First-principles data

We ran HSE06@PBE on NaSbCl2I2 (space group P3m1) (at 3 GPa) and found that its calculated band gap is 2.09 eV.
We ran PBEsol on gallium vanadate (space group I-4m2) and found that its calculated band gap is 0.43 eV.
When Pb2O3 (space group P21/c) (+1.2% uniaxial strain along [100]) is calculated with HSEsol, the calculated band gap is 1.93 eV.
We ran PBEsol on CN2Ti2Zr (space group I4/mmm) (biaxial ε∥ = -1.5%, (110) plane) and found that its calculated band gap is 0.00 eV.
When Al4NPSb2 (space group R3m) is calculated with optB88-vdW, the calculated band gap is 0.00 eV.
We ran WC on BTO (space group Pm-3m) (using the PbTiO3 cell parameters) and found that its calculated band gap is 1.88 eV. In the lab, unstrained BaTiO3 (Pm-3m) shows a band gap of 3.41 eV (thermal gap from high-temperature equilibrium conductivity (above 600 C), conductivity minimum vs PO2).
We ran HSE06 on SSeW (space group P-6m2) (30% unlike-species pairs, P-6m2 ordering) and found that its calculated band gap is 1.35 eV. In experiments on SSeW (P3m1), the optical gap is 1.9 eV (film, 1 layer, 0 K, photoluminescence).
We ran PBEsol on Al3Co3Nb2 (space group P-4m2) and found that its calculated band gap is 0.00 eV.
When HfO6Si2 (space group C222) (+2.4% shear, axes [100] and [001]) is calculated with PBE, the calculated band gap is 5.10 eV.
When FeTi (space group Pm-3m) is calculated with RPBE, the calculated band gap is 0.00 eV. As measured, it has a band gap of 0 eV (CsCl type, a metal, no gap).
When copper (space group I4/mmm) is calculated with WC, the calculated band gap is 0.00 eV. In experiments on Cu (Fm-3m), the band gap is 0 eV (a metal, no gap).
We ran HSE06 on ordered Sn0.5Ge0.125Si0.375 (space group Pmm2) (biaxial ε∥ = +2.4%, (010) plane) and found that its calculated band gap is 0.20 eV.
When O6PbSnZr2 (space group Pmm2) (-0.75% uniaxial strain parallel to [010]) is calculated with HSE06@PBE, the calculated band gap is 2.53 eV.
When ordered AlAs0.5Sb0.5 (space group P-4m2) is calculated with GW (G₀W₀@PBE), the calculated band gap is 1.21 eV.
When Cr3SeTe2 (space group P-6m2) (using the V3Te2Se cell parameters) is calculated with PBEsol, the calculated band gap is 0.00 eV.
When 14H-silicon carbide (-3.6% (0001) biaxial strain, out-of-plane dimension fixed) is calculated with HSE06@PBE, the calculated band gap is 2.56 eV. In experiments on unstrained SiC (α (hexagonal), P63mc), the band gap is 3.0 eV.
When ordered LiCl0.75Br0.25 (space group C2/m) (biaxial ε∥ = +3%, (001) plane) is calculated with GW (G₀W₀@PBEsol), the calculated band gap is 7.85 eV.
We ran TPSS on AgO3Sc (space group P63cm) (under 4 GPa pressure) and found that its calculated band gap is 0.00 eV.
When ordered Mg0.2Zn0.8O (space group C2/m) (+2.25% [001] uniaxial strain, lateral dimensions fixed) is calculated with PBEsol, the calculated band gap is 1.24 eV. As measured, Mg0.2Zn0.8O (alloy, wurtzite, P63mc) has an optical gap of 3.75 eV (film, 300 K, nominal composition, Mg fraction 0.1725 by EDX, Tauc plot of absorption).
When Ge3Ni3PtSi (space group Pm) (biaxial ε∥ = -1.6%, (001) plane) is calculated with MS2, the calculated band gap is 0.00 eV.
When AlNO4 (space group P3121) (+3% shear, axes [0001] and [1-100]) is calculated with revPBE, the calculated band gap is 5.64 eV.
We ran r2SCAN on ordered PtNiGe0.5Si1.5 (space group P4mm) and found that its calculated band gap is 0.00 eV.
When ordered Hf0.5Ti0.5O2 (space group Pmmm) (+1.5% uniaxial strain parallel to [010]) is calculated with PBE0, the calculated band gap is 4.13 eV. In the lab, Hf0.5Ti0.5O2 (orthorhombic, Pbcn) shows an optical gap of 3.42 eV (film, annealed, indirect allowed transition, XPS Hf:Ti 0.38:0.62, optical absorption).
We ran LDA on PtNi3GeSi3 (space group Pm) (+3% shear strain between [010] and [100]) and found that its calculated band gap is 0.00 eV.